L10 PtNi [P4/mmm, tetragonal]; r²SCAN; DOS near EF (about ±0.4 eV): 1.034 states/eV per atom; DOS spin polarization near EF: -59.47 %; maximum site-projected spin moment: 0.954 μ_B [experiment: Ni0.5Pt0.5 (alloy, Fm-3m): ordered moment 0.28 μB (for Ni, magnetic diffuse neutron scattering)]
Co3Pd [I4/mmm], (100) surface, 5.4 Å film; GGA-PBEsol; surface energy: 2.63 J/m2
orthorhombic LuFeO3 [Pnma]; r²SCAN; average volume per atom: 11.0 A^3/atom [experiment: volume 10.94 Å³/atom (diffraction)]
SnVHf2S8 [P2/m, monoclinic], neutral missing Hf atom, 36-atom cell, from the pure elements; HSE06+D3(BJ) (remark: doubtful: it includes the strain energy of another functional's geometry); ΔEf: 10.09 eV